According to r2SCAN+D4, CsAg2TlCl4 (P2/m) (remark: without LO-TO splitting) has a highest phonon wavenumber at q = 0 (without LO–TO splitting) of 201 cm^-1.
At the HISS level, SrCuSeF (P4/nmm, no. 129) (remark: without LO-TO splitting) shows a highest phonon wavenumber at q = 0 (without LO–TO splitting) of 305 cm^-1.
According to r2SCAN, Na2MgSnSe4 (I-4, no. 82) (at 1.5 GPa) (remark: without LO-TO splitting) has a highest phonon wavenumber at q = 0 (without LO–TO splitting) of 321 cm^-1.
According to r2SCAN, Hf4RhZn (P4/mmm, no. 123) (+3% biaxial strain parallel to (001)) (remark: without LO-TO splitting) has a highest phonon wavenumber at q = 0 (without LO–TO splitting) of 173 cm^-1.
At the PBEsol level, ordered MgSe0.5Te0.5 (I-42d, no. 122) (+0.75% biaxial strain parallel to (100)) (remark: without LO-TO splitting) shows a highest phonon wavenumber at q = 0 (without LO–TO splitting) of 300 cm^-1.
At the SevenNet-l3i5 (machine-learned potential) level, K6O2Se (P-31m, no. 162) (remark: without LO-TO splitting) shows a highest phonon wavenumber at q = 0 (without LO–TO splitting) of 291 cm^-1.
According to HSEsol, CoBiS (Pmn21, no. 31) (remark: without LO-TO splitting) has a highest phonon wavenumber at q = 0 (without LO–TO splitting) of 356 cm^-1.
According to HSEsol, Mn2B (I4/mcm, no. 140) (remark: without LO-TO splitting) has a highest phonon wavenumber at q = 0 (without LO–TO splitting) of 651 cm^-1.
At the LDA level, AsSeI (P21/m, no. 11) (remark: without LO-TO splitting) shows a highest phonon wavenumber at q = 0 (without LO–TO splitting) of 246 cm^-1.
At the PET-OMAD-S (machine-learned potential) level, AgCuAl4 (P3m1, no. 156) (remark: without LO-TO splitting) shows a highest phonon wavenumber at q = 0 (without LO–TO splitting) of 312 cm^-1.
According to r2SCAN, Ga3Al2As4Sb (R3m, no. 160) (remark: without LO-TO splitting) has a highest phonon wavenumber at q = 0 (without LO–TO splitting) of 372 cm^-1.
According to r2SCAN, YCuSnSe2S (Cc) (+2.4% biaxial strain in the (100) plane, other dimensions held) (remark: without LO-TO splitting) has a highest phonon wavenumber at q = 0 (without LO–TO splitting) of 267 cm^-1.
As measured, unstrained TiO2 (anatase, I41/amd) has a highest zone-centre phonon of 639 cm⁻¹ (powder, Raman). At the GFN1-xTB (tight binding) level, anatase TiO2 (I41/amd, no. 141) (+1.6% [001] uniaxial strain, lateral dimensions fixed) (remark: without LO-TO splitting) shows a highest phonon wavenumber at q = 0 (without LO–TO splitting) of 528 cm^-1.
According to r2SCAN, wolframite-type GaTaO4 (-2.4% biaxial strain parallel to (001)) (remark: without LO-TO splitting) has a highest phonon wavenumber at q = 0 (without LO–TO splitting) of 875 cm^-1.
At the PBEsol level, MoAl (Fd-3m, no. 227) (remark: without LO-TO splitting) shows a highest phonon wavenumber at q = 0 (without LO–TO splitting) of 360 cm^-1.
According to PET-OMat-S (machine-learned potential), RePd2PtO6 (Cmmm, no. 65) (remark: doubtful: it relaxed to a cell whose proportions differ from the given one's by over 8%; without LO-TO splitting) has a highest phonon wavenumber at q = 0 (without LO–TO splitting) of 585 cm^-1.
According to PET-OMAD-S (machine-learned potential), WC-type RuB (+3.6% biaxial strain parallel to (11-20)) (remark: without LO-TO splitting) has a highest phonon wavenumber at q = 0 (without LO–TO splitting) of 496 cm^-1.
According to MACE-MPA-0 (machine-learned potential), ZrPd3Au2 (Cmmm, no. 65) (+2% biaxial strain parallel to (001)) (remark: without LO-TO splitting) has a highest phonon wavenumber at q = 0 (without LO–TO splitting) of 173 cm^-1.
At the PET-OMAD-S (machine-learned potential) level, gamma-MoC ((10-10) in-plane biaxial strain of +3%, no out-of-plane cell relaxation) (remark: without LO-TO splitting) shows a highest phonon wavenumber at q = 0 (without LO–TO splitting) of 539 cm^-1.
At the PET-OMat-S (machine-learned potential) level, ZrAuIn2 (P4/mmm, no. 123) (remark: without LO-TO splitting) shows a highest phonon wavenumber at q = 0 (without LO–TO splitting) of 190 cm^-1.
At the MEAM (force field) level, TiN ((111) in-plane biaxial strain of +2%, no out-of-plane cell relaxation) (remark: without LO-TO splitting) shows a highest phonon wavenumber at q = 0 (without LO–TO splitting) of 513 cm^-1.
According to r2SCAN, Cd4ZnSTe4 (R3m) (remark: without LO-TO splitting) has a highest phonon wavenumber at q = 0 (without LO–TO splitting) of 270 cm^-1.
According to r2SCAN+rVV10, BaBi2Te4 (R-3m) (remark: without LO-TO splitting) has a highest phonon wavenumber at q = 0 (without LO–TO splitting) of 142 cm^-1.
According to SevenNet-0 (machine-learned potential), ZnYScAl (F-43m, no. 216) (remark: without LO-TO splitting) has a highest phonon wavenumber at q = 0 (without LO–TO splitting) of 209 cm^-1.